Rh2VSn (Fm-3m): calculated and measured properties

Volume. In the lab it is 14.84 Å³/atom (diffraction). Calculations give 15.68 Å³/atom with PBE, 15.63 Å³/atom with PET-OMat-S (machine-learned potential), 15.18 Å³/atom with PBEsol and 15.42 Å³/atom with r²SCAN.

Lattice constant a. Experiment gives 6.192 Å (Heusler L2_1, quenched two-phase sample). Calculations give 6.239 Å with PBEsol.